Simulation summary

Compound & Space group & System & Theory & Remark & Result & experiment \\
\hline
KBr2F & #187 & - & r²SCAN & - & ΔEf -1.4 eV/atom & - \\
Bi-containing Si(001) at +2% strain in equilibrium with a reservoir of Br at Δμ = −0.5 eV & - & - & r²SCAN & - & surface energy γ 0.814 J/m²; surface-clearing potential -1.11 eV; average surface stress τ_avg 0.0902 N/m; distance to the nearest boundary in the phase diagram 0.58 eV; segregation energy ΔE_seg -2.06 eV & - \\
MgSnI4 & #164 & - & G0W0 with the Wannier-Mott model (from r²SCAN) & - & lowest G₀W₀-BSE excitation energy at Q = 0 2.96 eV & - \\
SnS2 & P63/mmc & (0001) surface & r²SCAN+rVV10 & - & VBM depth below vacuum 7.1 eV & SnS2 (P-3m1): ionisation energy 6.44 eV (single crystal, 300 K, slight surface contamination, possible band bending, XPS) \\
Cs6Pb2O5 & #12 & - & r²SCAN+rVV10 & - & self-trapped hole (STH) level above Ev 0.90 eV; EST(h⁺) 0.35 eV & - \\
Pb3V2O8Cl2 & #13 & (100) face & r²SCAN+rVV10 & - & ionisation energy I at the semilocal level 7.48 eV; depth of the conduction band minimum below the vacuum level in semilocal DFT 6.20 eV & - \\
BaV2As2 & #139 & (001) face & r²SCAN & - & work function φ 1.3 eV & - \\
PtGaAl & F-43m & - & r²SCAN & - & calculated band gap 0.0 eV & - \\
CsZnVO4 & Pna21 & - & r²SCAN+U, scaled to measurement & - & r²SCAN+U emission energy Eem of Mn²⁺ 1.88 eV & - \\
NaMgVO4 & #148 & - & r²SCAN & - & ΔEf -2.7 eV/atom & - \\
ZrHg & P4/mmm & (001) surface & r²SCAN+rVV10 & - & surface energy σ 1.9 J/m² & - \\
U3Cu4Ge4 & #71 & - & r²SCAN & - & ΔEf -0.4 eV/atom & - \\
MgPt2Si & #194 & - & r²SCAN & - & crystal density 11.57 g/cc; energy above the convex hull of competing phases 45 meV atom⁻¹; energy of cohesion 5.23 eV/atom; density of states at the Fermi level 0.33 per eV per atom & - \\
V3ReRu4Ge2 & #166 & - & r²SCAN & - & calculated band gap 0.0 eV & - \\
NpBi2 & Cmce & - & r²SCAN & - & magnetization M 0.0 μB/atom & - \\
P-copper tungsten sulfide & - & (001) face & r²SCAN+rVV10 & - & depth of the conduction band minimum below the vacuum level in semilocal DFT 4.38 eV; ionisation energy I at the semilocal level 5.84 eV & - \\
SiP2O7 (silicon diphosphate) & #176 & - & r²SCAN & - & crystal density 2.89 g/cc; energy above the convex hull of competing phases 6 meV atom⁻¹; energy of cohesion 5.63 eV/atom & SiP2O7 (AIII, monoclinic, P21/c): density 3.046 g/cm³ (single crystal, X-ray density, X-ray diffraction) \\
chalcopyrite CuBS2 & - & (102) face & r²SCAN & - & surface energy σ 0.5 J/m² & - \\
InAlSiS4 & #23 & (100) face & HSE06, with the vacuum from r²SCAN & - & ionization potential from the HSE06 hybrid functional 6.27 eV; electron affinity χ calculated with HSE06 2.75 eV & - \\
ThOS (thorium oxide sulfide) & #129 & - & HSE06 & - & calculated band gap 2.0 eV & band gap 2.22 eV (single crystal, single-crystal optical absorption) \\
Zr3AlC2 MAX phase & P63/mmc & - & PBE & - & magnetization M 0.0 μB/atom & - \\
Li2ZnGeO4 (lithium zinc orthogermanate) & #82 & - & r²SCAN+rVV10 & - & magnetization M 0.0 μB/atom & - \\
Pa3Si & Pm-3m & (100) surface & PBE & - & surface energy σ 1.6 J/m² & - \\
Hf-OFF zeolite with 0 Ge atoms & - & - & PBE-D3 & - & CH3CN binding energy 97.7 kJ mol⁻¹; ρ_calc 1.75 g/cc; limiting pore diameter 5.9 angstrom & - \\
cubic BZO & #221 & - & r²SCAN & - & ΔEf -3.6 eV/atom & formation enthalpy -1780 kJ/mol, or -3.689 eV/atom (298 K, Barin's thermochemical tables) \\
InTe & Fm-3m & (210) surface & PBE & - & surface energy σ 0.2 J/m² & - \\
NdBeON & P63mc & - & r²SCAN & 4f levels left out & calculated minimum direct band gap 2.99 eV & - \\
AgTi2TaS6 & #148 & - & r²SCAN+rVV10 & - & V/N 19 Å³ per atom & - \\
ScAlO3 (scandium orthoaluminate) & #161 & - & r²SCAN & - & crystal density 4.08 g/cc; energy above the convex hull of competing phases 54 meV atom⁻¹; energy of cohesion 6.76 eV/atom & ScAlO3 (perovskite, Pnma): density 4.28 g/cm³ \\
H in Pd with 10 ppm vacancies at 125 °C & - & - & PBE & - & migration barrier ΔEm 0.251 eV; Eb of the trap 0.150 eV & - \\
NaBiNi2O6 & #149 & - & r²SCAN+U & - & calculated band gap 1.4 eV & - \\
Li2SnTeO6 & C2 & - & r²SCAN & - & crystal density 5.07 g/cc; energy above the convex hull of competing phases 17 meV atom⁻¹; energy of cohesion 4.30 eV/atom & - \\